Computed values

Formula & Symmetry & System & experiment & Functional & Remark & Highest zone-center phonon [cm-1] \\
\hline
GaSe & - & sheet, +1.5% uniaxial strain along a shortest lattice vector, other dimensions held & - & DFT-LDA & without LO-TO splitting & 313 \\
WB$_2$ & P6/mmm & fixed MgB$_2$ cell & - & DFT (PBEsol) & without LO-TO splitting & 787 \\
half-Heusler SnAuMg & - & P = 6 GPa & - & r2SCAN meta-GGA & without LO-TO splitting & 239 \\
tetragonal GdC$_2$ & - & - & - & DFT (PBEsol) & not the ground state; without LO-TO splitting & 1638 \\
VS$_2$ & - & two-dimensional crystal, fixed TaS$_2$ cell & - & DFT (PBE) & without LO-TO splitting & 382 \\
SbTe$_4$ & P4/mcc & - & - & DFT (PBE) & without LO-TO splitting & 153 \\
Na6S5O & P31m & -1.5% biaxial strain in the (0001) plane, other dimensions held & - & DFT (PBEsol) & without LO-TO splitting & 680 \\
ordered Si$_{0.5}$Ge$_{0.5}$ & P3m1 & P = 2 GPa & Si0.5Ge0.5 (diamond-type random alloy, Fd-3m): highest zone-centre phonon 490 cm⁻¹ (film, 300 K, Raman scattering) & Tersoff (force field) & without LO-TO splitting & 520 \\
TaLi$_2$PO$_6$ & R$\bar{3}$ & - & - & DFT (PBE) & without LO-TO splitting & 901 \\
SrSi2 & P4132 & +2.25% biaxial strain in the (001) plane & - & r2SCAN meta-GGA & without LO-TO splitting & 402 \\
L12 Ni$_3$Si & - & (001) biaxial strain, ε = -1% & - & GFN1-xTB (tight binding) & without LO-TO splitting & 163 \\
β-AlNi & - & (111) biaxial strain, ε = +1.6% & - & PET-OMat-S (machine-learned potential) & without LO-TO splitting & 301 \\
TlKBr$_2$ & P$\bar{3}$m1 & - & - & DFT (PBEsol) & without LO-TO splitting & 127 \\
Sc$_3$In$_3$B$_2$N$_8$ & P3m1 & - & - & MACE-MPA-0 (machine-learned potential) & without LO-TO splitting & 1033 \\
Ga$_8$ScCa & C2/m & - & - & PET-OMat-S (machine-learned potential) & without LO-TO splitting & 244 \\
Ni$_3$Co$_3$Fe$_2$ & P4mm & - & - & EAM (force field) & without LO-TO splitting & 311 \\